DFT results

PBE+rVV10L+U run on O3W [P21/c] finished: V/N = 13.6 A^3/atom; vs experimental value: O3W (P4/nmm): volume 13.83 Å³/atom (diffraction)